Calculated properties

Compound & Space group & System & Theory & Result & experiment \\
\hline
MnIr$_3$Al$_2$ & P$\bar{3}$m1 & 5 GPa & PBEsol+DMFT & largest lasting moment of a d shell in the paramagnet 3.637 μB; largest instantaneous moment of a d shell 3.787 μB & - \\
HgI & Pm$\bar{3}$m & 0.5 GPa & r2SCAN+D3(BJ) & volume 29.9 Å³/atom & HgI (I4/mmm) at ambient pressure: volume = 34.92 Å³/atom (150 K, diffraction) \\
Sb4Se3 & R-3m & -3% biaxial strain in the (0001) plane & PET-OMAD-S+D3(BJ) (machine-learned potential) & energy relative to the unstrained cell 6.882 meV/atom; mean in-plane stress, positive in tension -1.502 GPa & - \\
ordered Sr$_{0.5}$Ca$_{0.5}$PtAl$_3$ & Amm2 & - & PBEsol & volume 19.9 Å³/atom & - \\